DFT results

crystal & space group & theory & volume per atom [Å^3/atom] & experiment \\
\hline
In5AgPt4 & No. 156 & r²SCAN & 20 & - \\
Al2MnGeO6 & No. 146 & r2SCAN+U & 9 & - \\
WCuAgTe4 & No. 23 & r²SCAN & 31 & - \\
molybdenum tetrafluoride (MoF4) & No. 139 & r2SCAN+U+rVV10 & 13 & - \\
InRbI2 & No. 62 & r2SCAN+rVV10 & 44 & - \\
Hg3Ga2S2Cl4 & C2/m & HSEsol & 27 & - \\
ScSi2 & Cmcm & r²SCAN & 17 & ScSi2 (P6/mmm): volume 14.97 Å³/atom (diffraction) \\
Na8CsBr & No. 38 & optB86b-vdW & 40 & - \\
copper monotelluride (CuTe) & No. 164 & r2SCAN+D4 & 24 & CuTe (Pmmn): volume 22.45 Å³/atom (diffraction) \\
Ca2ScTaO6 & P21/m & r²SCAN & 12 & - \\
Ni3Co & No. 194 & OFR2 & 10 & - \\
LiTe2 & No. 139 & vdW-DF3-opt2 & 26 & - \\
Cu3TlS2 & No. 12 & r²SCAN & 18 & - \\
wollastonite-2M (calcium metasilicate) & - & r²SCAN & 13 & volume 13.22 Å³/atom (diffraction) \\
Si4B3O11N & P-6 & r²SCAN & 12 & - \\
AlRh4Mg3 & No. 229 & PBEsol & 14 & - \\
NbZnMgLaN4 & No. 9 & r²SCAN & 14 & - \\
In14O15 & No. 8 & r2SCANh & 18 & - \\
Zn3CaO4 & No. 31 & r²SCAN & 13 & - \\
TiNbB4 & P6/mmm & PBEsol & 9 & - \\
IrPS & Pmn21 & r²SCAN & 16 & - \\
Ti7Hf3O20 & No. 13 & HSEsol & 10 & - \\
DyCuZnGa2 & I4mm & PBEsol & 17 & - \\
ZnSb2O6 & P-31m & r²SCAN & 12 & ZnSb2O6 (P42/mnm): volume 11.19 Å³/atom (diffraction) \\
Ta2Zr6O17 & No. 46 & r²SCAN & 11 & - \\
patronite VS4 & C2/c & r2SCAN+rVV10 & 21 & volume 20.99 Å³/atom (diffraction) \\
Ba7Ru2O12 & P21212 & r²SCAN & 18 & - \\
Co5TiHf4LiSb4Te2 & No. 156 & r²SCAN & 19 & - \\
alpha-KrF2 & I4/mmm & r2SCAN+rVV10 & 18 & - \\
BeCaSi & No. 194 & r2SCAN+rVV10 & 19 & - \\
ScCuOSe & No. 129 & r²SCAN & 15 & - \\
Mn2Lu2O7 & No. 227 & r2SCAN+U & 11 & - \\